Computed values

formula  space group  case  method  remark  result  measured
HfNb3CN3  Pm-3m  -  r²SCAN  -  V/N 11.0 Å3/atom  -
ordered SrS0.75Se0.25  Pm-3m  -  LDA  -  lowest optical-branch frequency at the BZ center (negative for an imaginary mode) 76.13 1/cm  -
Al3AsSb2  I-4m2  -  HSE06  -  calculated Eg (direct) 1.617 eV  -
HfS2  Fd-3m  -  r²SCAN  -  lowest optical-branch frequency at the BZ center (negative for an imaginary mode) 51.48 1/cm; average lattice thermal conductivity at 300 K 5.031 W/(m K); average κL at 300 K (isotopically pure) 5.049 W/(m K)  -
tetradymite-type Bi2Te2Se  -  +1.5% [1-100] uniaxial strain  GW (G₀W₀@r2SCAN)  -  calculated Eg (direct) 0.591 eV  Bi2Te2Se (R-3m): band gap 0.3 eV (n-type)
Zn2CuAs  Fm-3m  -  PBEsol  without LO-TO splitting  maximum zone-center phonon frequency (no LO-TO splitting) 127 1/cm  -
strontium dialuminate  C2/c  +1% equibiaxial strain in (001)  PBEsol  -  V/N 13.3 Å3/atom  unstrained SrAl4O7 (C2/c): volume 13.03 Å³/atom (diffraction)
ordered Ge0.625Si0.375  Pm  +3.6% equibiaxial strain in (001)  Tersoff (force field)  -  V/N 22.8 Å3/atom  -